## Ga2AlInO6 [R3]
SevenNet-l3i5 (machine-learned potential) results
energy of formation: -2.01 eV per atom

## Ga₃PAs₂ [Imm2]
LDA results
energy of formation: -0.36 eV per atom

## tetragonal WSi₂
PBEsol results
energy of formation: -0.44 eV per atom
experiment: formation enthalpy -92 kJ/mol (MoSi2-type, C11b, 298 K)

## ordered WS₀.₈Se₀.₄Te₀.₈ [Cm]
rev-vdW-DF2 results
energy of formation: -0.49 eV per atom

## tetragonal ZrO₂
PBE results
remark: doubtful: it includes the strain energy of another functional's geometry
energy of formation: -3.37 eV per atom
experiment: ZrO2 (monoclinic, P21/c): formation enthalpy -1100.6 kJ/mol (298 K)

## beta-NaS
r²SCAN results
energy of formation: -1.03 eV per atom
experiment: formation enthalpy -398 kJ/mol for Na2S2 (powder, 298.15 K, experimental value quoted from the National Bureau of Standards tables)

## Cu6SbAsSe8 [Amm2]
r²SCAN results
energy of formation: -0.22 eV per atom

## AlIn₆P₂As₅ [Cm]
PET-OMAD-S+D3(BJ) (machine-learned potential) results
energy of formation: -0.16 eV per atom

## ordered Cd₀.₈Zn₀.₂Se [I4̄m2]
LDA results
energy of formation: -0.55 eV per atom

## HfZr2TiN4 [P2/m]
PET-OMAD-S (machine-learned potential) results
energy of formation: -1.94 eV per atom

## NaCl-type SnTe
PBE results
energy of formation: -0.29 eV per atom
experiment: formation enthalpy -60.7 kJ/mol (298 K)

## Sn₄S₃O, 2D form
SevenNet-0 (machine-learned potential) results
energy of formation: -0.60 eV per atom

## Mg4SnGeSi2N8 [P1]
SevenNet-0 (machine-learned potential) results
energy of formation: -0.84 eV per atom

## Al2Ga2Te2SeS, sheet
LDA results
remark: doubtful: it includes the strain energy of another functional's geometry
energy of formation: -0.46 eV per atom

## ordered Sn₀.₅Ge₀.₅Se [Pmn2₁]
r2SCAN+rVV10 results
energy of formation: -0.34 eV per atom

## NiCoSi₄ [C2/m]
LDA results
energy of formation: -0.58 eV per atom

## Ge₂Sb₂Te₅ [Cm]
SevenNet-l3i5 (machine-learned potential) results
energy of formation: -0.08 eV per atom
experiment: Ge2Sb2Te5 (layered tetradymite-like, P-3m1): formation enthalpy -96.16 kJ/mol (298 K, silver-saturated, extrapolated from 455-505 K, EMF of galvanic cells)

## Ba2Pb2ZrNb3O12 [I4mm]
PBEsol results
energy of formation: -2.62 eV per atom

## ordered In₀.₈Ga₀.₂Sb [Imm2]
PET-OMAD-S (machine-learned potential) results
energy of formation: -0.08 eV per atom

## corundum-type In₂S₃
PBEsol results
energy of formation: -0.60 eV per atom
experiment: In2S3 (SOL-A): formation enthalpy -85 kcal/mol (298 K)

## ordered In₀.₂₅Ga₀.₇₅Se₀.₅S₀.₅ [Pm], 2D form, 1 layer
PBE+D3(BJ) results
energy of formation: -0.56 eV per atom

## Sc2AlGa3N6 [C2/m]
LDA results
energy of formation: -1.18 eV per atom

## ReSTe [P6₃mc]
LDA results
remark: doubtful: it includes the strain energy of another functional's geometry
energy of formation: -0.15 eV per atom

## In2TeSe [P3m1], sheet, 1 layer
r2SCAN+D3(BJ) results
energy of formation: -0.48 eV per atom

## ordered Sn₀.₂₅Ge₀.₂₅Si₀.₅O₂ [P1]
PBE results
energy of formation: -2.13 eV per atom

## ordered PtSi₀.₅Ge₀.₅ [Pmc2₁]
WC results
remark: doubtful: it includes the strain energy of another functional's geometry
energy of formation: -0.60 eV per atom

## VTa₂C₃ [Immm]
PET-OMAD-S (machine-learned potential) results
energy of formation: -0.60 eV per atom

## GaFeCl₆ [R3]
rev-vdW-DF2 results
remark: doubtful: the run may have ended in a false, metastable or unconverged electronic or spin state
energy of formation: -1.02 eV per atom

## C49 TiSi₂ [Cmcm]
rVV10 results
remark: doubtful: it includes the strain energy of another functional's geometry
energy of formation: -0.43 eV per atom
experiment: TiSi2 (orthorhombic, Fddd): formation enthalpy -42.9 kcal/mol

## ZnCdSe2O6 [P21/c]
PBE+D3 results
remark: doubtful: it includes the strain energy of another functional's geometry
energy of formation: -1.07 eV per atom

## SnF₂ [Fm3̄m]
PBEsol results
energy of formation: -2.20 eV per atom
experiment: SnF2 (monoclinic, C2/c): formation enthalpy -649 kJ/mol

## orthorhombic GaLiS₂
LDA results
remark: doubtful: it includes the strain energy of another functional's geometry
energy of formation: -1.12 eV per atom